DFT-r2SCAN predicts that CeZnGeH (P3m1) has a V/N of 17 Å³/atom. DFT-r2SCAN gives ScPaTiO6 (P-31c) a V/N of 12 Å³/atom. DFT-r2SCAN gives LaRu3B2 (P6/mmm) a V/N of 14 Å³/atom. Measurements on it find a volume of 13.63 Å³/atom (diffraction). r2SCAN+rVV10 predicts that C17H18N2O (P-1) has a V/N of 9 Å³/atom. DFT-r2SCAN predicts that Ta2Te4O13 (P-1) has a V/N of 15 Å³/atom. r2SCAN+rVV10 gives Ti3OsSe8 (C2/m) a V/N of 21 Å³/atom. DFT-r2SCAN gives Mg2SnN (P6_3/mmc) a V/N of 17 Å³/atom. DFT-r2SCAN predicts that Ba2Pd5As4 (Fmmm) has a V/N of 22 Å³/atom. r2SCAN+rVV10 gives Ba4Sb2SiSe11 (Cmc2_1) a V/N of 29 Å³/atom. r2SCAN+rVV10 gives Cu2AlBr8 (P-1) a V/N of 26 Å³/atom. DFT-r2SCAN gives Na2MnV2S6 (C2/m) a V/N of 19 Å³/atom. DFT-r2SCAN gives Ti3TaN2 (Cmcm) a V/N of 13 Å³/atom.